1. NbNi2 (space group #71): r²SCAN+rVV10 density of states within about 0.2 eV of the Fermi level 0.697 states/eV per atom, mean Fermi velocity 4.023 10⁵ m/s
2. AgCu2GaTe4 (space group #38): HSE06 density of states within about 0.4 eV of the Fermi level 0.365 states/eV per atom
3. Pt3AgSi6 (space group R-3m): BEEF-vdW formation energy -0.24 eV/atom
4. Y6FeAs2 (space group P-62m): PBEsol lowest optical phonon at the zone centre (negative if imaginary) 55.70 cm⁻¹
5. In5PBi2Sb2 (space group #119): N12 density of states within about 0.2 eV of the Fermi level 0.061 states/eV per atom
6. PdPtFe6 (space group P-6m2): r2SCAN theoretical band gap 0.00 eV
7. Ag2BiSbO4 (space group #5): HSE06 theoretical smallest direct gap 2.058 eV, hole mass (harmonic mean over directions) 2.386 m_e
8. Ca2LaTaO6 (space group #14): PBEsol hole mass (harmonic mean over directions) 3.154 m_e
9. Rh5Fe (space group P4/mmm): r2SCAN (remark: not the ground state) magnetic moment 0.65 μB/atom
10. MgMnSn (space group #129), alternating spin-up and spin-down (100) planes: r2SCAN density of states within about 0.4 eV of the Fermi level 0.369 states/eV per atom, largest spin moment on one atom 3.629 μB
11. Ag8In (space group #139): PET-MAD-S 1.6 (machine-learned potential) shear modulus (Hill average) 26.81 GPa, Young's modulus (Hill average) 72.61 GPa, elastic constant C11 128.9 GPa, elastic constant C12 48.63 GPa, elastic constant C13 72.69 GPa, elastic constant C33 101.5 GPa
12. ReV2S2Se4 (space group P3m1): rev-vdW-DF2 magnetic moment 0.22 μB/atom
13. MgC2 (magnesium dicarbide) (space group #136), -1.5% (100) biaxial strain: r2SCAN theoretical smallest direct gap 3.114 eV
14. AlNbO4 (aluminum orthoniobate) (space group #63): r2SCAN (remark: doubtful: two programs disagree under PBEsol) formation energy -2.99 eV/atom
15. Pb3Cd2S5 (space group #160): rev-vdW-DF2 formation energy -0.63 eV/atom
16. CO2 (carbon dioxide) (space group #136), at 4 gigapascals: HSE06+D3 (remark: without LO-TO splitting) highest zone-center phonon 2442 cm-1 [measured: CO2 (alpha-CO2 (cubic), Pa-3): highest zone-centre phonon = 2344 cm⁻¹ (film, 65 K, infrared transmission spectroscopy)]
17. Ti3Mo5 (space group #123), +1.2% (110) biaxial strain: PBEsol density of states within about 0.2 eV of the Fermi level 1.036 states/eV per atom, energy relative to the unstrained cell 3.559 meV/atom, mean in-plane stress, positive in tension 2.989 GPa
18. Sr2GaP2O8F2 (space group P21/c), +0.75% biaxial strain in the (001) plane: r²SCAN+D3(BJ)-ATM energy relative to the unstrained cell 0.700 meV/atom, mean in-plane stress, positive in tension 1.165 GPa
19. orthorhombic bismuth iron oxide: r2SCAN (remark: not the ground state) largest spin moment on one atom 4.141 μB [measured: BiFeO3 (R3c): ordered moment = 3.9 μB (for Fe, give or take 0.2, including the spin that spreads onto neighbouring oxygen, at 5 K, by inelastic neutron scattering, on a single crystal)]
20. BeCu2GeS4 (space group #42): r2SCAN median energy of the optical transitions 5.517 eV, energy relative to the I-4 order 27.61 meV/atom
21. FeIrPt6 (space group I4/mmm), -1% biaxial strain in the (001) plane: r2SCAN magnetic moment 0.62 μB/atom
22. Al4Co5 (space group #139): MACE-MPA-0 (machine-learned potential) formation energy -0.32 eV/atom
23. RbGeCl3 (rubidium germanium trichloride) (space group #148): r²SCAN+D3(BJ) theoretical smallest direct gap 4.671 eV [measured: RbGeCl3 (P21/m): optical gap = 3.9 eV (powder, UV-visible absorption edge)]
24. LiNbO2 (space group P63/mmc), -3.6% uniaxial strain along [11-20], other dimensions held: PBEsol hole mass (harmonic mean over directions) 0.700 m_e, energy relative to the unstrained cell 19.07 meV/atom, uniaxial stress, positive in tension -18.09 GPa
25. Ag4CuCl5 (space group #160), +2.4% (0001) biaxial strain: r2SCAN hole mass (harmonic mean over directions) 1.547 m_e, energy relative to the unstrained cell 1.272 meV/atom, mean in-plane stress, positive in tension 0.441 GPa
26. rutile (titanium(IV) oxide): r2SCAN formation energy -3.36 eV/atom [measured: formation enthalpy = -943.9 kJ/mol (298 K, CODATA review of thermochemical data)]
27. C4Cl6 (space group #12): r²SCAN+D3(BJ) electron effective mass 1.73 m_e
28. Hf2N2Se (space group #194): PBEsol theoretical band gap 0.61 eV
29. Ti6CoPt (space group #139), -1% (001) biaxial strain: r2SCAN lattice constant a 4.289 Å, lattice constant c 13.45 Å, density 7.264 g/cm³, mean distance to the nearest neighbour 2.687 Å, shortest distance from Co to its first shell of neighbours 2.652 Å, longest distance from Co to its first shell of neighbours 2.652 Å
30. PbCdSn2TeSe3 (space group #5): PBEsol formation energy -0.41 eV/atom
31. Sr6CSeCl6 (space group #123): GAM shear modulus (Hill average) 19.21 GPa, Young's modulus (Hill average) 47.98 GPa, elastic constant C11 73.19 GPa, elastic constant C12 11.74 GPa, elastic constant C13 12.41 GPa, elastic constant C33 67.47 GPa
32. Mg3Sn2ZnO6 (space group P4mm), at 1.5 GPa: HSE06+D3 volume 15.3 Å³/atom